{"compound": "Au6AgBi5In4", "space_group": "Fmmm", "method": "DFT (PBEsol)", "volume [Å³ per atom]": 22.6}
{"compound": "AgIn", "space_group": "P6/mmm", "method": "DFT (PBEsol)", "volume [Å³ per atom]": 22.2}
{"compound": "Ga6InN4Sb3", "space_group": "Cm", "method": "PET-OMat-S (machine-learned potential)", "volume [Å³ per atom]": 19.0}
{"compound": "Cd2SeTe", "space_group": "P3m1", "method": "DFT (PBEsol)", "volume [Å³ per atom]": 31.2}
{"compound": "ClI2Sc", "space_group": "C2/m", "method": "r²SCAN+D3(BJ)", "volume [Å³ per atom]": 35.8}
{"compound": "CdMgHg2S3Se", "space_group": "Pm", "method": "r2SCAN meta-GGA", "volume [Å³ per atom]": 25.9}
{"compound": "SiGeC2", "space_group": "Pmn21", "method": "r²SCAN+D3(BJ)", "volume [Å³ per atom]": 11.6}
{"compound": "In2SeS", "space_group": "Imm2", "method": "r²SCAN+D3(BJ)", "volume [Å³ per atom]": 28.1}
{"compound": "LaO4Sc", "space_group": "Cm", "method": "r2SCAN meta-GGA", "volume [Å³ per atom]": 13.0}
{"compound": "Ag2Ca3Zn7", "space_group": "R-3m", "method": "SevenNet-0 (machine-learned potential)", "volume [Å³ per atom]": 19.7}
{"compound": "Al2AuCuSe4", "space_group": "I-4", "method": "DFT (PBEsol)", "volume [Å³ per atom]": 22.5}
{"compound": "Hf2PtS2SeTe3", "space_group": "Cm", "method": "r²SCAN+D3(BJ)", "volume [Å³ per atom]": 26.8}
{"compound": "CaNbIr2Zn", "space_group": "F222", "method": "PBEsol+SOC", "volume [Å³ per atom]": 18.7}
{"compound": "NaNiO2", "space_group": "Pmmn", "measured": "NaNiO2 (C2/m): volume 9.98 Å³/atom (diffraction)", "method": "r²SCAN+rVV10", "volume [Å³ per atom]": 9.6}
{"compound": "BCrMo", "space_group": "P4/nbm", "method": "PET-OMat-S (machine-learned potential)", "volume [Å³ per atom]": 10.9}
{"compound": "GaHg2V", "space_group": "P4/mmm", "method": "r2SCAN meta-GGA", "volume [Å³ per atom]": 17.7}
{"compound": "I8Pd4SeTe3", "space_group": "Cm", "method": "r²SCAN+D3(BJ)", "volume [Å³ per atom]": 30.3}
{"compound": "Al3As2InN2", "space_group": "P3m1", "method": "PET-OMat-S (machine-learned potential)", "volume [Å³ per atom]": 18.0}
{"compound": "O4PdPtRh2", "space_group": "P2/m", "method": "DFT (PBEsol)", "volume [Å³ per atom]": 11.7}
{"compound": "Co2MoTi3", "space_group": "P4/mmm", "method": "EAM (force field)", "volume [Å³ per atom]": 15.1}
{"compound": "AlGa2InP3Sb", "space_group": "Pm", "method": "DFT (PBEsol)", "volume [Å³ per atom]": 23.5}
{"compound": "AgAl2CuS2Te2", "space_group": "P1", "method": "DFT (PBEsol)", "volume [Å³ per atom]": 23.4}
{"compound": "Nb2TaW6", "space_group": "C2/m", "method": "DFT (PBEsol)", "volume [Å³ per atom]": 16.2}
{"compound": "Ag2ZnGeS4", "space_group": "Pmn21", "method": "r2SCAN meta-GGA", "volume [Å³ per atom]": 21.5}
{"compound": "Ni4AgAl5", "space_group": "P4/mmm", "method": "DFT (PBEsol)", "volume [Å³ per atom]": 12.6}
{"compound": "ZrMoSi", "space_group": "Pnma", "method": "MACE-MPA-0 (machine-learned potential)", "volume [Å³ per atom]": 17.0}
{"compound": "MgO3Zr", "space_group": "Pnma", "method": "HSE06 hybrid DFT", "volume [Å³ per atom]": 11.4}
{"compound": "CdRb2Sn", "space_group": "Cmcm", "method": "optB88-vdW", "volume [Å³ per atom]": 39.9}
{"compound": "SiTeS", "space_group": "C2", "method": "PBEsol+D3", "volume [Å³ per atom]": 28.5}
{"compound": "Au3CuLiZr", "space_group": "R3m", "method": "MACE-MPA-0 (machine-learned potential)", "volume [Å³ per atom]": 17.8}
{"compound": "CuAl6", "space_group": "Fmmm", "method": "PET-OMat-S (machine-learned potential)", "volume [Å³ per atom]": 15.5}
{"compound": "Nb2Co", "space_group": "I4/mcm", "method": "DFT (PBEsol)", "volume [Å³ per atom]": 15.1}